Simulation summary

HSE06 predicts that Hg$_{4}$ZnMg$_{2}$Te$_{7}$ [R3m] has a computed bandgap energy of 0.65 eV.

r2SCANh gives Au2HgSiSSe3 [Cm] a computed bandgap energy of 1.43 eV.

HISS predicts that Cu$_{2}$CaO$_{3}$ [Pmmn] (uniaxial strain ∥ [100]: +3%) has a computed bandgap energy of 0.00 eV.

Experiment gives unstrained SiO2 (phase not stated) a band gap of 8.6 eV (bulk). GW (G0W0 from PBE) predicts that high quartz (silica) (uniaxial strain ∥ [0001]: -2.4%) has a computed bandgap energy of 8.76 eV.

PBEsol gives Ag$_{2}$Rh$_{5}$Mn [I4/mmm] (remark: not the ground state) a computed bandgap energy of 0.00 eV.

HSE06 predicts that ordered CuBS$_{0.5}$Se$_{1.5}$ [Pc] has a computed bandgap energy of 2.40 eV.

Measurements on unstrained ScVO4 (I41/amd) find an optical gap of 3.49 eV (77 K, lowest band of the luminescence excitation spectrum). AM05 predicts that zircon-type scandium vanadate [I4$_{1}$/amd] (uniaxial strain ∥ [001]: -2.4%) has a computed bandgap energy of 2.77 eV.

HSE06 predicts that Ga$_{2}$MgGeO$_{6}$ [R$\bar{3}$] has a computed bandgap energy of 5.32 eV.

r2SCAN+rVV10 predicts that Cd$_{3}$SnSTe$_{3}$ [P3m1] (biaxially strained by +1.6% in the (11$\bar{2}$0) plane) (remark: doubtful: the gap is so narrow that the bands may be crossed or inverted) has a computed bandgap energy of 0.08 eV.

AM05 gives Hf$_{3}$B$_{2}$N [P$\bar{3}$m1] (uniaxial strain ∥ [0001]: +2.4%) a computed bandgap energy of 0.00 eV.

LDA gives C$_{18}$H$_{8}$B$_{2}$N$_{4}$O$_{4}$ [P$\bar{1}$] a computed bandgap energy of 0.41 eV.

HSE06 predicts that BiMg$_{2}$KNaSb [Aem2] has a computed bandgap energy of 1.11 eV.

SCAN0 predicts that SrGa2P2 [P63/mmc] has a computed bandgap energy of 1.41 eV.

MS-B86bl predicts that Ga$_{3}$CoSc$_{3}$Ge$_{2}$ [P$\bar{6}$2m] (uniaxial strain ∥ [1$\bar{1}$00]: -1.5%) has a computed bandgap energy of 0.00 eV.

r2SCAN+rVV10 predicts that Bi2TeO6 [Cmce] (at 9 GPa) has a computed bandgap energy of 2.23 eV.

PBE0 gives ordered Mg$_{0.5}$Zn$_{0.5}$Se$_{0.25}$Te$_{0.75}$ [P3m1] a computed bandgap energy of 3.05 eV.

HSE06 predicts that Pd$_{2}$La$_{3}$CaSi$_{2}$ [P1] has a computed bandgap energy of 0.00 eV.

r²SCAN predicts that ordered Zn$_{0.25}$Cd$_{0.75}$Se$_{0.25}$Te$_{0.75}$ [Amm2] has a computed bandgap energy of 1.08 eV.

HSEsol predicts that rhombohedral sodium azide has a computed bandgap energy of 5.26 eV.

HISS gives W$_{3}$Se$_{2}$Te$_{4}$ [P$\bar{6}$m2] (lattice fixed to that of V$_{3}$Se$_{2}$Te$_{4}$) a computed bandgap energy of 0.40 eV.

HSE06 predicts that Pb$_{6}$SSe$_{4}$Te [P3m1] (biaxially strained by -1.2% in the (0001) plane) has a computed bandgap energy of 0.64 eV.

HSE03 predicts that In$_{2}$B$_{2}$PAs$_{3}$ [Cm] (biaxially strained by +1.5% in the (010) plane) has a computed bandgap energy of 0.26 eV.

HSE06 predicts that V3WC4 [P4/mmm] has a computed bandgap energy of 0.00 eV.

r2SCAN+SOC gives Cu7Pb [Fm-3m] a computed bandgap energy of 0.00 eV.